DFT results

HSE06 run on Ni2CuIn (No. 123) finished: formation energy per atom = -0.1 eV atom⁻¹
PBEsol+U run on M'-type GdTaO4 finished: net spin moment = 1.2 μB/atom; vs lab value: GdTaO4 (C2/c): saturation moment per atom = 1.147 μB (powder, saturating magnetisation at 2 K and 9 T)
SCAN+rVV10 run on Ti2Al (No. 194) finished: density of states within about 0.2 eV of the Fermi energy = 1.032 states/eV per atom
HSE06 run on Hf2PbC (P63/mmc), +1.5% biaxial strain in the (0001) plane, other dimensions held finished: density of states within about 0.2 eV of the Fermi energy = 0.323 states/eV per atom, energy difference ΔE with respect to the unstrained lattice = 8.764 meV/atom, mean in-plane stress σ_∥ (positive = tensile) = 4.979 GPa
optB88-vdW run on LaLuAg2O2 (No. 74) finished: V/N = 19 A^3/atom
r²SCAN run on IrCu8 (I4/mmm), -1.5% uniaxial strain along [110] finished: unit-cell parameter a = 7.601 Å, c-axis length = 3.676 Å, mass per unit volume = 10.96 g cm⁻³, average distance from each atom to its closest neighbor = 2.505 Å, minimum first-shell coordination distance d_min of Ir = 2.558 Å, maximum distance from Ir to its first-shell neighbors = 2.598 Å
r²SCAN run on Cd5ZnTeS3Se2 (No. 8) finished: V/N = 27 A^3/atom
LDA run on Zr2MoCu (No. 225) finished: V/N = 17 A^3/atom
PET-OMat-S+D3(BJ) (machine-learned potential) run on β-GaSe, under 2 GPa finished: V/N = 23 A^3/atom; vs lab value: GaSe (P63/mmc) at ambient pressure: volume = 24.13 Å³/atom (diffraction)
PBEsol run on RbKPtC2 (P3m1) (remark: doubtful) finished: ε_∞ (isotropic average) = 8.995, direction-averaged n(0) = 2.999
PET-OMAD-S (machine-learned potential) run on Ta5NbN6 (No. 174) finished: polycrystalline shear modulus in the Voigt-Reuss-Hill approximation = 173.4 GPa, polycrystalline Young's modulus (Hill) = 433.8 GPa, C11 = 480.1 GPa, C12 = 210.6 GPa, C13 = 153.5 GPa, C33 = 621.8 GPa
PBEsol run on HgBe3Se4 (No. 215) finished: lowest q = 0 optical phonon frequency ν_opt (minus sign if imaginary) = 61.19 cm-1
HSEsol run on SnCd3Te4 (No. 121) finished: calculated lowest direct bandgap = 1.964 eV
HSE06 run on RaAuSeF (P4/nmm), -1% biaxial strain in the (110) plane finished: calculated lowest direct bandgap = 1.072 eV, energy difference ΔE with respect to the unstrained lattice = 0.783 meV/atom, mean in-plane stress σ_∥ (positive = tensile) = -0.533 GPa
PBEsol+U run on ordered Zn0.5Cd0.5O (No. 123) finished: density of states within about 0.2 eV of the Fermi energy = 0.109 states/eV per atom
LDA run on BiInSb2S6 (No. 160) finished: formation energy per atom = -0.6 eV atom⁻¹
PBEsol run on BaMgSe2 (No. 194) finished: static relative permittivity = 15
r²SCAN run on Y6Zn3AlGa2 (No. 71), uniaxial [001] strain of +2.4% finished: unit-cell parameter a = 5.048 Å, lattice constant b = 7.077 Å, c-axis length = 15.52 Å, mass per unit volume = 5.368 g cm⁻³, average distance from each atom to its closest neighbor = 3.077 Å, minimum first-shell coordination distance d_min of Zn = 3.068 Å
r²SCAN run on ordered Mg0.8Zn0.2S0.4Se0.6 (No. 44), under biaxial strain of -0.75% in the (001) plane finished: unit-cell parameter a = 4.054 Å, lattice constant b = 20.28 Å, c-axis length = 5.828 Å, mass per unit volume = 3.213 g cm⁻³, average distance from each atom to its closest neighbor = 2.446 Å, minimum first-shell coordination distance d_min of Se = 2.473 Å
HSE06 run on Cs2HgI (Cmcm) finished: formation energy per atom = -1.0 eV atom⁻¹
LDA+U run on MgHg2Pb2S5 (No. 44) finished: effective mass of electrons = 1.15 m_e
PBEsol run on Lu2OSeF2 (No. 166), under biaxial strain of +1% in the (11-20) plane finished: energy difference ΔE with respect to the unstrained lattice = 1.718 meV/atom, mean in-plane stress σ_∥ (positive = tensile) = 1.850 GPa
r2SCAN+D3(BJ) run on Ca2AsPS6 (No. 146), under biaxial strain of +1% in the (0001) plane finished: energy difference ΔE with respect to the unstrained lattice = 1.346 meV/atom, mean in-plane stress σ_∥ (positive = tensile) = 0.892 GPa
LDA run on TiCr5 (No. 12) (remark: doubtful: it includes the strain energy of another functional's geometry) finished: formation energy per atom = 0.0 eV atom⁻¹